crystal, space group, case, functional, remark, result, lab value
cubic K2SiF6, "Fm-3m, No. 225", under uniaxial strain of -0.8% in the [001] direction, DFT-PBE, -, lowest optical-branch frequency at the BZ center (negative for an imaginary mode) 35.54 1/cm; mean electronic dielectric constant ε_∞ 1.858; isotropically averaged refractive index n(λ → ∞) 1.363; n_e − n_o -0.001, "unstrained K2SiF6 (I1_1 type, Fm-3m): refractive index 1.3391 (at 589 nm)"
Ba2Sc4HfZrO12, Pm, -, DFT-PBEsol, -, minimum distance from Ba to its nearest neighbors 2.499 Å; distance from Ba to its farthest first-shell neighbor 2.806 Å, -
Ga4 Mo1, "Immm, No. 71", -, DFT-PBEsol, doubtful: it includes the strain energy of another functional's geometry, formation energy 0.07 eV atom⁻¹, -
Eu1 Hf1 K1 Mo1 O6, "F-43m, No. 216", -, PBE+U, -, total magnetic moment per atom 0.70 μ_B/atom, -
Ga4PAs3, Amm2, -1.5% biaxial strain in the (001) plane, r²SCAN+rVV10, -, atomic volume 21.5 Å3/atom, -
Ag1 Au1 Pt2, "P2/m, No. 10", +1.5% biaxial strain parallel to (001), DFT-PBE, -, density of states within about 0.2 eV of the Fermi energy 0.568 states/eV per atom; E(ε) − E(0) 6.852 meV/atom; mean in-plane stress (negative in compression) 4.203 GPa, -
C4 Si3 Sn1, "P-43m, No. 215", -, DFT-r2SCAN, -, hole eff. mass (directional harmonic avg.) 0.584 m_e; VRH shear modulus G 159.7 GPa; VRH-averaged elastic modulus E 378.8 GPa; elastic stiffness c11 349.9 GPa; elastic stiffness c12 126.4 GPa, -
PdPtTe2, P-3m1, at 4 GPa, DFT-PBEsol, -, calculated energy gap 0.00 eV, -
Ba1 O6 Pb1 Zr2, "Pmm2, No. 25", +3% biaxial strain parallel to (001), DFT-PBEsol, -, calculated minimum direct band gap 3.333 eV, -
Mn1 P2 V1, "P-3m1, No. 164", -, DFT-PBEsol, -, total magnetic moment per atom 0.41 μ_B/atom, -
C2 Y1 Zn3, "P6/mmm, No. 191", -, WC, -, density of states within about 0.2 eV of the Fermi energy 0.411 states/eV per atom, -
La2ScAl3O9, Cmmm, at 3 GPa, DFT-PBEsol, -, atomic volume 10.2 Å3/atom, -
Mo3 S8 W1, "P-6m2, No. 187", under uniaxial strain of +0.75% in the [11-20] direction, DFT-r2SCAN, -, hole eff. mass (directional harmonic avg.) 0.672 m_e, -
Bi1 Sb1 Se3, -, "sheet, ε_biax = +2% in plane", DFT (LDA), -, E(ε) − E(0) 6.585 meV/atom; mean in-plane 2D stress (positive = tensile) 1.804 N/m, -
LiI, P63mc, -0.75% biaxial strain in the (0001) plane, PET-MAD-S 1.6 (machine-learned potential), -, atomic volume 32.4 Å3/atom, unstrained LiI (Fm-3m): volume 27.00 Å³/atom (diffraction)
As1 B1 In1 Sb1, "Pmm2, No. 25", -, DFT-PBEsol, -, atomic volume 22.4 Å3/atom, -
Cd4 S2 Se1 Te1, "R3m, No. 160", -2% biaxial strain parallel to (0001), DFT-PBEsol, -, strain along the (0001) plane normal 1.808 %, -
Co1 Fe2 Pd1, "R-3m, No. 166", -, DFT-PBEsol, -, mean Fermi speed 2.611 10⁵ m/s; max. atomic spin moment m_s 2.676 Bohr magnetons, -
CsSr4, R-3m, -, rev-vdW-DF2, -, density of states within about 0.2 eV of the Fermi energy 1.266 states/eV per atom; VRH shear modulus G 5.01 GPa; VRH-averaged elastic modulus E 12.59 GPa; elastic stiffness c11 18.39 GPa; elastic stiffness c12 5.82 GPa; elastic stiffness c13 1.94 GPa, -
Pt1 S1 Se1, -, sheet, HSE06@PBE, -, calculated energy gap 2.27 eV, -
Ba1 Ca1 O6 Ti2, "Pmm2, No. 25", -, optB88-vdW, doubtful: it includes the strain energy of another functional's geometry, formation energy -3.45 eV atom⁻¹, -
C3 Ge1 Si3 Sn1, "P3m1, No. 156", -, DFT (LDA), -, density of states within about 0.2 eV of the Fermi energy 0.161 states/eV per atom, -
Cd6 S1 Se2 Te3, "Cm, No. 8", -2.25% biaxial strain parallel to (001), DFT-PBE, -, calculated minimum direct band gap 0.216 eV, -
cubic CaTiO3, Pm-3m, at 8 GPa, DFT-r2SCAN, -, unit cell dimension a 3.810 Å; mass density 4.082 g cm⁻³; average nearest-neighbor distance ⟨d_NN⟩ 2.063 Å; minimum distance from Ti to its nearest neighbors 1.905 Å; distance from Ti to its farthest first-shell neighbor 1.905 Å; ΔV/V -3.733 %, "CaTiO3 (perovskite (E2_1), Pm-3m) at ambient pressure: a = 3.81 Å (indexed as cubic perovskite type); CaTiO3 (perovskite, Pnma) at ambient pressure: density 3.98 g/cm³"